## LaCo3Sn7 in R-3c
DFT-PBE results
lattice parameter a: 8.511 Å
c-axis lattice parameter: 22.05 Å

## In2O3 (indium oxide) in C2/m
DFT-HSE06 results
computed direct band gap: 2.571 eV
measured: In2O3 (cubic, Ia-3): band gap = 2.8 eV

## ZrHfP2Cl2, sheet
DFT-r2SCAN results
mean 2D Young's modulus: 59.50 N/m

## ordered Ga0.5Al0.5N in P3m1
PBE+D3 results
remark: doubtful: it includes the strain energy of another functional's geometry
ΔE relative to the Cm ordered structure (56% unlike pairs): 5.495 meV per atom

## ordered GaP0.4As0.6 in I-4m2, +1% uniaxial strain along [100]
revTPSS results
computed direct band gap: 0.767 eV
measured: unstrained GaP0.4As0.6 (alloy, F-43m): band gap = 1.91 eV (300 K)

## RhAuGe2 in Pmn21
DFT-PBEsol results
density of states within about 0.2 eV of the Fermi energy: 0.287 states/eV per atom

## Ba2Zr2Ti3O12 in R-3, +1.5% uniaxial strain along [11-20]
DFT-PBEsol results
strain energy per atom: 1.681 meV per atom
longitudinal stress in uniaxial tension (+) or compression (−): 2.970 GPa

## K2CdMnF6 in P4/mmm
DFT-r2SCAN results
net magnetic moment μ: 0.00 Bohr magnetons per atom

## In2AlGaO6 in R3, +2% biaxial strain in the (0001) plane
AM05 results
computed VBM–CBM gap: 1.85 eV

## Y2BiSbO7 in Imma
DFT-PBE results
lattice parameter a: 7.506 Å
length of lattice vector b: 7.653 Å
c-axis lattice parameter: 10.82 Å
ρ_calc: 6.629 g/cm3
⟨d_NN⟩: 2.134 Å
min. Sb–1NN distance: 1.999 Å

## ordered Cs0.5K0.5Cl in Cmcm
PET-OMat-S (machine-learned potential) results
V/N: 37.6 Å³ per atom

## CdZnSeTe in Pmm2
PBE+D3(BJ) results
E_f: -0.31 eV per atom

## ScHf2TaO8 in I-4, +2% biaxial strain in the (001) plane
DFT-PBEsol results
ε_zz (z normal to the (001) plane): -0.959 %

## ordered Ge0.5Si0.5O2 in P321
HSE03 results
computed VBM–CBM gap: 5.25 eV

## NbSiC2 in P3m1
DFT-r2SCAN results
density of states within about 0.2 eV of the Fermi energy: 0.322 states/eV per atom

## spinel CoNi2S4, at 4 GPa
DFT-r2SCAN results
computed VBM–CBM gap: 0.00 eV
measured: CoNi2S4 (spinel, Fd-3m) at ambient pressure: band gap = 0 eV (metallic, no gap)